Computed values

hexagonal AlRhTh (P$\bar{6}$2m, no. 189) by DFT (PBEsol) -> intrinsic (phonon-limited) resistivity along the easy transport direction at 300 K 26.19 uOhm cm, resistivity anisotropy ρ$_{max}$/ρ$_{min}$ 2.03, Ziman resistivity ρ$_{e}$-ph at T = 77 K 7.43 uOhm cm, phonon-limited TCR at 300 K 0.35 % per K, Drude scattering time τ at 300 K 11.4 fs, Drude plasma frequency ω$_{p}$ from PBEsol 3.30 eV
PdTe2 (P-3m1) by r2SCAN meta-GGA -> intrinsic (phonon-limited) resistivity along the easy transport direction at 300 K 22.09 uOhm cm, resistivity anisotropy ρ$_{max}$/ρ$_{min}$ 1.20, phonon contribution to the resistivity at 77 K (Ziman formula, r2SCAN meta-GGA) 4.83 uOhm cm, phonon-limited temperature coefficient of resistivity α (r2SCAN, 300 K) 0.345 % per K, Drude relaxation time at 300 K (r2SCAN) 7.3 fs, plasma energy ħω_p (r2SCAN) 5.34 eV [measured: plasma energy = 4.5 eV (roughly, in the basal plane, at a low temperature, from the optical conductivity's spectral weight, on a single crystal)]
orthorhombic IrRh$_{2}$Sn$_{3}$ (Amm2, no. 38) by DFT (PBEsol) -> intrinsic (phonon-limited) resistivity along the easy transport direction at 300 K 2.13 uOhm cm, resistivity anisotropy ρ$_{max}$/ρ$_{min}$ 24.56, 300 K nanowire resistivity for a square cross section 8 nm on a side 4.6 uOhm cm
tetragonal As$_{2}$CsIr$_{2}$ (I4/mmm, no. 139) by DFT (PBEsol) -> intrinsic (phonon-limited) resistivity along the easy transport direction at 300 K 21.90 uOhm cm, resistivity anisotropy ρ$_{max}$/ρ$_{min}$ 4.25, Ziman resistivity ρ$_{e}$-ph at T = 77 K 5.43 uOhm cm, phonon-limited TCR at 300 K 0.35 % per K, Drude scattering time τ at 300 K 15.1 fs, Drude plasma frequency ω$_{p}$ from PBEsol 3.32 eV
rhombohedral Hg$_{2}$Pd$_{3}$S$_{2}$ (R$\bar{3}$m, no. 166) by DFT (PBEsol) -> intrinsic (phonon-limited) resistivity along the easy transport direction at 300 K 20.07 uOhm cm, resistivity anisotropy ρ$_{max}$/ρ$_{min}$ 1.94
Mg2Pd5Zn3 (Cmmm) by r2SCAN meta-GGA -> intrinsic (phonon-limited) resistivity along the easy transport direction at 300 K 3.16 uOhm cm, resistivity anisotropy ρ$_{max}$/ρ$_{min}$ 2.03, phonon contribution to the resistivity at 77 K (Ziman formula, r2SCAN meta-GGA) 0.85 uOhm cm, phonon-limited temperature coefficient of resistivity α (r2SCAN, 300 K) 0.355 % per K, Drude relaxation time at 300 K (r2SCAN) 24.8 fs, plasma energy ħω_p (r2SCAN) 6.45 eV
hexagonal CuLuSn (P6$_{3}$mc, no. 186) by DFT (PBEsol) -> intrinsic (phonon-limited) resistivity along the easy transport direction at 300 K 12.85 uOhm cm, resistivity anisotropy ρ$_{max}$/ρ$_{min}$ 3.07, 300 K nanowire resistivity for a square cross section 8 nm on a side 46.7 uOhm cm
tetragonal OPRuY (P4/nmm, no. 129) by DFT (PBEsol) -> intrinsic (phonon-limited) resistivity along the easy transport direction at 300 K 34.42 uOhm cm, resistivity anisotropy ρ$_{max}$/ρ$_{min}$ 36.12, Ziman resistivity ρ$_{e}$-ph at T = 77 K 7.57 uOhm cm, phonon-limited TCR at 300 K 0.38 % per K, Drude scattering time τ at 300 K 11.7 fs, Drude plasma frequency ω$_{p}$ from PBEsol 2.86 eV
rhombohedral N$_{4}$NaTi$_{3}$ (R$\bar{3}$m, no. 166) by DFT (PBEsol) -> intrinsic (phonon-limited) resistivity along the easy transport direction at 300 K 144.78 uOhm cm, resistivity anisotropy ρ$_{max}$/ρ$_{min}$ 13.22, Ziman resistivity ρ$_{e}$-ph at T = 77 K 21.20 uOhm cm, phonon-limited TCR at 300 K 0.414 % per K, Drude scattering time τ at 300 K 3.3 fs, Drude plasma frequency ω$_{p}$ from PBEsol 2.68 eV
cubic AlMgPd$_{2}$ (Fm$\bar{3}$m, no. 225) by DFT (PBEsol) -> intrinsic (phonon-limited) resistivity along the easy transport direction at 300 K 5.56 uOhm cm, resistivity anisotropy ρ$_{max}$/ρ$_{min}$ 1.00, Ziman resistivity ρ$_{e}$-ph at T = 77 K 1.04 uOhm cm, phonon-limited TCR at 300 K 0.35 % per K, Drude scattering time τ at 300 K 13.5 fs, Drude plasma frequency ω$_{p}$ from PBEsol 8.07 eV
orthorhombic AuNbPt (Imm2, no. 44) by DFT (PBEsol) -> intrinsic (phonon-limited) resistivity along the easy transport direction at 300 K 15.39 uOhm cm, resistivity anisotropy ρ$_{max}$/ρ$_{min}$ 2.61, Ziman resistivity ρ$_{e}$-ph at T = 77 K 3.57 uOhm cm, phonon-limited TCR at 300 K 0.36 % per K, Drude scattering time τ at 300 K 8.5 fs, Drude plasma frequency ω$_{p}$ from PBEsol 5.11 eV
fct FePt by DFT (PBEsol) -> intrinsic (phonon-limited) resistivity along the easy transport direction at 300 K 3.66 uOhm cm, mean spin polarisation of the phonon-limited current 78 %, magnitude of the mean spin polarization P of the phonon-limited conductivity 78 %, phonon-limited current spin polarization P, maximized over direction 80 %
rhombohedral Ba$_{3}$Ge$_{2}$C$_{6}$H$_{3}$ (R3m, no. 160) by DFT (PBEsol) -> intrinsic (phonon-limited) resistivity along the easy transport direction at 300 K 14.08 uOhm cm, resistivity anisotropy ρ$_{max}$/ρ$_{min}$ 26.42, Ziman resistivity ρ$_{e}$-ph at T = 77 K 2.94 uOhm cm, phonon-limited TCR at 300 K 0.564 % per K, Drude scattering time τ at 300 K 34.3 fs, Drude plasma frequency ω$_{p}$ from PBEsol 2.62 eV
rhombohedral P$_{3}$Sn$_{4}$ (R$\bar{3}$m, no. 166) by r2SCAN meta-GGA -> intrinsic (phonon-limited) resistivity along the easy transport direction at 300 K 18.89 uOhm cm, resistivity anisotropy ρ$_{max}$/ρ$_{min}$ 2.00, phonon contribution to the resistivity at 77 K (Ziman formula, r2SCAN meta-GGA) 3.42 uOhm cm, phonon-limited temperature coefficient of resistivity α (r2SCAN, 300 K) 0.366 % per K, Drude relaxation time at 300 K (r2SCAN) 9.6 fs, plasma energy ħω_p (r2SCAN) 4.73 eV
orthorhombic O$_{5}$Re$_{2}$ (Cmmm, no. 65) by DFT (PBEsol) -> intrinsic (phonon-limited) resistivity along the easy transport direction at 300 K 2.94 uOhm cm, resistivity anisotropy ρ$_{max}$/ρ$_{min}$ 82.17, Ziman resistivity ρ$_{e}$-ph at T = 77 K 0.53 uOhm cm, phonon-limited TCR at 300 K 0.515 % per K, Drude scattering time τ at 300 K 26.9 fs, Drude plasma frequency ω$_{p}$ from PBEsol 4.85 eV
RbCeNi2As2 (P-3m1) by DFT (PBEsol) -> intrinsic (phonon-limited) resistivity along the easy transport direction at 300 K 22.20 uOhm cm, resistivity anisotropy ρ$_{max}$/ρ$_{min}$ 447.37, Ziman resistivity ρ$_{e}$-ph at T = 77 K 5.78 uOhm cm, phonon-limited TCR at 300 K 0.36 % per K, Drude scattering time τ at 300 K 23.4 fs, Drude plasma frequency ω$_{p}$ from PBEsol 2.51 eV
tetragonal LiPd$_{5}$Se (P4/mmm, no. 123) by DFT (PBEsol) -> intrinsic (phonon-limited) resistivity along the easy transport direction at 300 K 13.07 uOhm cm, resistivity anisotropy ρ$_{max}$/ρ$_{min}$ 1.38, Ziman resistivity ρ$_{e}$-ph at T = 77 K 2.91 uOhm cm, phonon-limited TCR at 300 K 0.354 % per K, Drude scattering time τ at 300 K 15.9 fs, Drude plasma frequency ω$_{p}$ from PBEsol 4.39 eV
hexagonal IrLi (P6$_{3}$/mmc, no. 194) by r2SCAN meta-GGA -> intrinsic (phonon-limited) resistivity along the easy transport direction at 300 K 7.12 uOhm cm, resistivity anisotropy ρ$_{max}$/ρ$_{min}$ 359.97, phonon contribution to the resistivity at 77 K (Ziman formula, r2SCAN meta-GGA) 1.86 uOhm cm, phonon-limited temperature coefficient of resistivity α (r2SCAN, 300 K) 0.354 % per K, Drude relaxation time at 300 K (r2SCAN) 8.8 fs, plasma energy ħω_p (r2SCAN) 7.24 eV
tetragonal HMgRh (P4/mmm, no. 123) by DFT (PBEsol) -> intrinsic (phonon-limited) resistivity along the easy transport direction at 300 K 3.00 uOhm cm, resistivity anisotropy ρ$_{max}$/ρ$_{min}$ 2.30, Ziman resistivity ρ$_{e}$-ph at T = 77 K 0.59 uOhm cm, phonon-limited TCR at 300 K 0.43 % per K, Drude scattering time τ at 300 K 29.1 fs, Drude plasma frequency ω$_{p}$ from PBEsol 5.91 eV
Heusler Ag$_{2}$InLi by DFT (PBEsol) -> intrinsic (phonon-limited) resistivity along the easy transport direction at 300 K 7.11 uOhm cm, resistivity anisotropy ρ$_{max}$/ρ$_{min}$ 1.00, Ziman resistivity ρ$_{e}$-ph at T = 77 K 1.51 uOhm cm, phonon-limited TCR at 300 K 0.35 % per K, Drude scattering time τ at 300 K 10.1 fs, Drude plasma frequency ω$_{p}$ from PBEsol 8.26 eV
tetragonal CdInPt (I4/mmm, no. 139) by DFT (PBEsol) -> intrinsic (phonon-limited) resistivity along the easy transport direction at 300 K 8.81 uOhm cm, resistivity anisotropy ρ$_{max}$/ρ$_{min}$ 1.01, 300 K nanowire resistivity for a square cross section 8 nm on a side 20.1 uOhm cm
tetragonal CdPPt$_{5}$ (P4/mmm, no. 123) by DFT (PBEsol) -> intrinsic (phonon-limited) resistivity along the easy transport direction at 300 K 14.52 uOhm cm, resistivity anisotropy ρ$_{max}$/ρ$_{min}$ 1.10, Ziman resistivity ρ$_{e}$-ph at T = 77 K 2.86 uOhm cm, phonon-limited TCR at 300 K 0.35 % per K, Drude scattering time τ at 300 K 17.7 fs, Drude plasma frequency ω$_{p}$ from PBEsol 4.30 eV
hexagonal NiPdSi (P$\bar{6}$2m, no. 189) by DFT (PBEsol) -> intrinsic (phonon-limited) resistivity along the easy transport direction at 300 K 16.54 uOhm cm, resistivity anisotropy ρ$_{max}$/ρ$_{min}$ 1.22, Ziman resistivity ρ$_{e}$-ph at T = 77 K 3.12 uOhm cm, phonon-limited TCR at 300 K 0.37 % per K, Drude scattering time τ at 300 K 19.1 fs, Drude plasma frequency ω$_{p}$ from PBEsol 3.69 eV
trigonal Li$_{3}$Pd$_{2}$Pt (P$\bar{3}$m1, no. 164) by r2SCAN meta-GGA -> intrinsic (phonon-limited) resistivity along the easy transport direction at 300 K 2.97 uOhm cm, resistivity anisotropy ρ$_{max}$/ρ$_{min}$ 4.06, phonon contribution to the resistivity at 77 K (Ziman formula, r2SCAN meta-GGA) 0.65 uOhm cm, phonon-limited temperature coefficient of resistivity α (r2SCAN, 300 K) 0.365 % per K, Drude relaxation time at 300 K (r2SCAN) 30.6 fs, plasma energy ħω_p (r2SCAN) 6.35 eV